Calculated properties

Crystal; Space group; Method; Harmonic mean of the directional hole effective masses [m0]; experimental value
2H-WSe2; P63/mmc; rVV10; 0.885; WSe2 (single layer, P63/mmc): hole mass 0.54 m_e (monolayer, film, ARPES)